{"compound": "BaMoO4", "space_group": "P21/m, monoclinic", "method": "mBJ", "calculated E_gap [eV]": 4.63, "observed": "BaMoO4 (I41/a): optical gap = 4.43 eV (at an unstated temperature, by optical absorption, on a single crystal)"}
{"compound": "RhW3", "space_group": "Pm-3m, cubic", "method": "HSE06 hybrid DFT", "calculated E_gap [eV]": 0.00}
{"compound": "SeTi2", "space_group": "P63/mmc, hexagonal", "method": "HISS", "calculated E_gap [eV]": 0.00}
{"compound": "Mg3S2Se", "space_group": "Immm, orthorhombic", "method": "HSE06 hybrid DFT", "calculated E_gap [eV]": 3.22}
{"compound": "Sb2GeO5", "space_group": "Cmc21", "method": "r2SCAN meta-GGA", "calculated E_gap [eV]": 2.87}
{"compound": "HfSiO4", "space_group": "I41/amd", "system": "+0.5% uniaxial strain along [001]", "method": "r2SCAN meta-GGA", "calculated E_gap [eV]": 5.99, "observed": "unstrained HfSiO4 (amorphous): band gap = 6.0 eV"}
{"compound": "HRbS", "space_group": "Cmcm, orthorhombic", "system": "at 3 GPa", "method": "M06-SX", "calculated E_gap [eV]": 4.60}
{"compound": "BaLa2Hg3", "space_group": "P4/mmm", "method": "HSEsol", "calculated E_gap [eV]": 0.00}
{"compound": "MoNbPt6Zn4", "space_group": "I4/mmm, tetragonal", "method": "HSEsol", "calculated E_gap [eV]": 0.00}
{"compound": "PtTe5", "space_group": "P2/m", "system": "+3.38% shear strain between [010] and [100]", "method": "HSE06 hybrid DFT", "calculated E_gap [eV]": 0.00}
{"compound": "Ba4Cd4SiGe3", "space_group": "I4mm", "method": "MS0", "calculated E_gap [eV]": 0.00}
{"compound": "Al2CuIr", "space_group": "P63mc, hexagonal", "method": "HSE06 hybrid DFT", "calculated E_gap [eV]": 0.00}
{"compound": "GeSbSe3", "space_group": "R-3, rhombohedral", "method": "HSEsol", "calculated E_gap [eV]": 0.21}
{"compound": "CdS", "space_group": "R3m, rhombohedral", "method": "GW (G0W0@r2SCAN)", "calculated E_gap [eV]": 2.28, "observed": "CdS (phase not stated): band gap = 2.4 eV (bulk crystal)"}
{"compound": "BaNi3Zn2", "space_group": "P6/mmm", "method": "rev-vdW-DF2", "calculated E_gap [eV]": 0.00}
{"compound": "Al2Ir2La", "space_group": "I4/mmm, tetragonal", "method": "WC", "calculated E_gap [eV]": 0.00}
{"compound": "Sc4C3", "space_group": "I-43d", "method": "B3LYP", "calculated E_gap [eV]": 1.58}
{"compound": "CMo2NZr2", "space_group": "P2/m, monoclinic", "method": "DFT-LDA", "calculated E_gap [eV]": 0.00}
{"compound": "SeV", "space_group": "P63/mmc, hexagonal", "system": "-2.4% biaxial strain in the (0001) plane, other dimensions held", "method": "r2SCAN meta-GGA", "remark": "not the ground state", "calculated E_gap [eV]": 0.00}
{"compound": "Ti2Bi5Se12", "space_group": "C2/m", "method": "HSE06 hybrid DFT", "calculated E_gap [eV]": 0.00}
{"compound": "TaNiCuZn", "space_group": "F-43m", "method": "HSE06 hybrid DFT", "calculated E_gap [eV]": 0.00}
{"compound": "InY2Zn", "space_group": "P4/mmm, tetragonal", "system": "-2.4% uniaxial strain along [001]", "method": "HISS", "calculated E_gap [eV]": 0.00}
{"compound": "delafossite CuGaO2", "system": "-0.5% biaxial strain in the (10-10) plane", "method": "GW (G0W0@PBEsol)", "calculated E_gap [eV]": 2.19, "observed": "unstrained CuGaO2 (R-3m): band gap = 2.55 eV (powder, optical absorption)"}
{"compound": "full-Heusler AlFe2Nb", "system": "+2% biaxial strain in the (110) plane", "method": "LAK", "calculated E_gap [eV]": 0.63}
{"compound": "As4SiSnZn2", "space_group": "I-42m, tetragonal", "system": "+0.8% biaxial strain in the (001) plane", "method": "r2SCAN meta-GGA", "calculated E_gap [eV]": 0.35}
{"compound": "gamma-NOTa", "method": "r2SCAN meta-GGA", "calculated E_gap [eV]": 2.64, "observed": "band gap = 2.03 eV (powder, optical)"}
{"compound": "NbPbRh", "space_group": "F-43m, cubic", "method": "vdW-DF-cx", "calculated E_gap [eV]": 0.80}
{"compound": "InLa2MgN", "space_group": "P4/mmm, tetragonal", "method": "AM05", "calculated E_gap [eV]": 0.00}
{"compound": "Al2AsNa6P3", "space_group": "Cm, monoclinic", "method": "HSE06 hybrid DFT", "calculated E_gap [eV]": 2.05}
{"compound": "AlAsInP", "space_group": "R3m, rhombohedral", "system": "+1% biaxial strain in the (0001) plane", "method": "HSE06 hybrid DFT", "calculated E_gap [eV]": 1.97}
{"compound": "I6Li2Zr", "space_group": "R-3, rhombohedral", "method": "HSE06+D3", "calculated E_gap [eV]": 2.69}
{"compound": "CMoNNb", "space_group": "R3m, rhombohedral", "system": "at 10 GPa", "method": "HSE06 hybrid DFT", "calculated E_gap [eV]": 0.00}